DFT results

We ran PBEsol on orthorhombic palladium monosilicide and found that its atomic volume is 14.5 A^3/atom. In experiments on PdSi (Pnma), the volume is 14.51 Å³/atom (diffraction).
When Al1 S2 Se2 V1 (No. 10) (SL with (m, n) = (2, 2)) is calculated with PBE+D3(BJ), the atomic volume is 19.1 A^3/atom.
When hexagonal GaInO3 (P63/mmc) is calculated with SevenNet-l3i5+D3(BJ) (machine-learned potential), the atomic volume is 11.8 A^3/atom. Experiment gives GaInO3 (P63/mmc) a volume of 11.42 Å³/atom (diffraction).
When Mo1 S2 Se2 Ti2 W1 (No. 156) (SL with (m, n) = (2, 2)) is calculated with PBEsol, the atomic volume is 15.1 A^3/atom.